First-principles data

KCu3Te2 in C2/m, Cu vacancy, site 4i at 0.09 0 0.41 / r²SCAN with HSE06 band edges / charge-state transition level (−/0) referenced to the VBM 0.03 eV / charge-state transition level (−/0) under the CBM 1.33 eV
zinc blende GaP in No. 216, oxygen-on-phosphorus substitution / HSE / charge-state transition level (0/+) referenced to the VBM 1.38 eV / charge-state transition level (0/+) under the CBM 0.85 eV / charge-state transition level (−/0) referenced to the VBM 1.48 eV / charge-state transition level (−/0) under the CBM 0.76 eV [experiment: GaP (F-43m): defect level above the valence band 1.452 eV (for O, deep donor, 0/+ transition, O on P site), defect level below the conduction band 0.89 eV (for O, donor, substitutional on P site)]
AgIn(Te1−xSex)2 (x = 0.375) in No. 122, substitutionally disordered alloy / HSE / calculated Eg 0.88 eV
YF3 in No. 176, interstitial lithium, in the growth that favours it most / r²SCAN with HSE06 band edges (remark: further charges may be stable) / formation energy with the Fermi level at midgap -2.30 eV
Hf2N2S in No. 71, hafnium-site vacancy / HSE / charge-state transition level (4−/2+) referenced to the VBM 1.22 eV / charge-state transition level (4−/2+) under the CBM 1.98 eV
TiKCs2F6(101) in No. 71, terminated by half a plane of K, with Cs beneath / r²SCAN+U (remark: The ionisation energy lies outside the usual range, so it may be wrong) / surface formation energy 0.36 J/m^2
double perovskite MoMgBa2O6, interstitial hydrogen / r²SCAN with HSE06 band edges (remark: further charges may be stable) / charge-state transition level (0/+) referenced to the VBM 2.75 eV / charge-state transition level (0/+) under the CBM 0.70 eV
Mo2ZnO4(100) in No. 227, Zn-terminated, with Mo2O4 beneath, from the bulk band edges / HSE / EA 2.31 eV
AlCaSiN3(001) in No. 4, terminated by 2 N, with AlSi beneath / r²SCAN / filled surface-state level above Ev 0.47 eV / energy separation of unfilled surface states below the conduction-band bottom 0.19 eV / mean in-plane tensile surface stress -3.0 N/m
ordered Hg0.5Zn0.5Se in No. 122, lithium-on-zinc substitution, in the growth that favours it most / r²SCAN+rVV10 with HSE06 band edges / formation energy with the Fermi level at midgap 0.32 eV
polar orthorhombic HfO2, boron interstitial migration, 3+ charge state / RPA+ on HSE06's orbitals (remark: this method missed its lab check) / migration energy along the [0 0 1] direction 0.68 eV
zircon (ZrSiO4), nitrogen–aluminum complex (N_O–Al_Si) / r²SCAN (remark: Al_Si–N_O(+4) has rearranged away from the named sites; N_O(+5) can rearrange into a lower defect; N_O(+5) may not be converged; the host may rearrange around N_O(+5)) / binding energy of the complex (> 0 is attractive) for Al_Si′ + N_O••••• ⇌ (Al_Si–N_O)•••• 4.49 eV
Nb3ZrO6(10-11) in No. 148, O-terminated, with O and ZrNb beneath / r²SCAN / shift of the outer O atoms toward the vacuum, relative to the slab midplane -0.04 Å
Y2SrO4 in No. 63, yttrium-site vacancy / r²SCAN with HSE06 band edges / ZPL (e⁻ capture at q = -2) 2.69 eV / Franck-Condon shift dFC for capture of an electron by a center of charge -2 1.09 eV / mean energy of the phonons coupled to electron capture by a center of charge -2 46 meV / Huang–Rhys factor (lower bound) for electron capture in the -2 charge state 23.7 / classical barrier for nonradiative electron capture in the -2 charge state 0.59 eV / emission peak energy for radiative electron capture in charge state -2 1.60 eV
Zr5TaN6 in C2/m, (131) surface, ending in Zr5TaN6 over Zr5TaN6 / r²SCAN / work function φ 2.30 eV
Li2ZnSnSe4 in Pc, Sb on Sn's site / HSE / charge-state transition level (0/+) referenced to the VBM 1.49 eV / charge-state transition level (0/+) under the CBM 1.08 eV / charge-state transition level (−/0) referenced to the VBM 1.98 eV / charge-state transition level (−/0) under the CBM 0.59 eV
BiYO3 in No. 62, native oxygen interstitial, in the growth that favours it most / r²SCAN with HSE06 band edges (remark: further charges may be stable) / formation energy with the Fermi level at midgap -0.23 eV
VCa3N3(010) in No. 63, terminated by 3 Ca, with 3 N beneath / r²SCAN / mean in-plane tensile surface stress 1.2 N/m
HgCd3Te4 in P-4m2, Te vacancy, site 2g at 0 0.5 0.13, in the growth that favours it most / r²SCAN+rVV10 with HSE06 band edges / formation energy (charge +2, Fermi level at VBM) 0.59 eV / formation energy (charge 0, Fermi level at VBM) 1.32 eV / formation energy (charge -1, Fermi level at VBM) 2.69 eV / formation energy (charge -2, Fermi level at VBM) 3.87 eV
diamond cubic Si, iron–germanium complex (Fe_i–Ge_Si) / HSE / binding energy of the complex (> 0 is attractive) for Fermi energy at the valence band edge -0.01 eV / binding energy of the complex (> 0 is attractive) for Fermi energy at mid-gap -0.01 eV / binding energy of the complex (> 0 is attractive) for Fermi energy at the conduction band edge -0.04 eV / binding energy of the complex (> 0 is attractive) for neutral pair from neutral constituents -0.04 eV
NiSrGe3(001) in No. 107, terminated by half a plane of Sr, with Ni beneath / r²SCAN / work function φ 1.85 eV
GaIn2Sc3(001) in No. 123, In-terminated, with Sc and In beneath / r²SCAN / work function φ 4.13 eV
Na2Mg2FeH8 in Pbam, (110) surface, ending in H over 2 Na, from the bulk band edges / HSE / EA 0.46 eV
GdTixAl1−xO3 (x = 0.125) in No. 62, substitutionally disordered alloy / r²SCAN+U / volume per atom 10.6 Å3/atom
SrHg2O2Cl2 in P21/c, Hg vacancy, site 4e at 0.4 0.67 0.37 / r²SCAN with HSE06 band edges / charge-state transition level (+/2+) referenced to the VBM 0.83 eV / charge-state transition level (+/2+) under the CBM 2.25 eV / charge-state transition level (2−/−) referenced to the VBM 1.90 eV / charge-state transition level (2−/−) under the CBM 1.18 eV
ScxLa1−xPd3 (x = 0.75) in No. 221, substitutionally disordered alloy / r²SCAN / enthalpy of mixing 7.4 meV/atom / interaction parameter Ω 0.159 eV per shared site / density 9.81 g/cm3 / relative volume deviation from Vegard's law 0.2 %
layered monoclinic GeSe2 / r²SCAN+rVV10 / E_form -0.29 eV per atom [experiment: formation enthalpy -102 kJ/mol (by combustion calorimetry in fluorine)]
Ga2Si2O7 in P21/c, Si on Ga's site, in the growth that favours it most / r²SCAN with HSE06 band edges (remark: further charges may be stable) / formation energy with the Fermi level at midgap 0.46 eV
Sc2MgSe4 spinel(100), terminated by half a plane of Mg, with 2 Se beneath / r²SCAN / average surface energy 0.51 J/m^2 / mean tensile surface stress τ (in-plane average) 1.2 N/m
AlN in F-43m, Be on Al's site, in the growth that favours it most / r²SCAN with HSE06 band edges (remark: further charges may be stable) / formation energy with the Fermi level at midgap 1.74 eV
ZrPdF6(01-12) in No. 148, F-terminated, with 2 F beneath / r²SCAN / surface formation energy 0.39 J/m^2
CuLaBaSe3(001) in No. 62, Ba-terminated, with Se beneath / r²SCAN+rVV10 / surface formation energy 0.72 J/m^2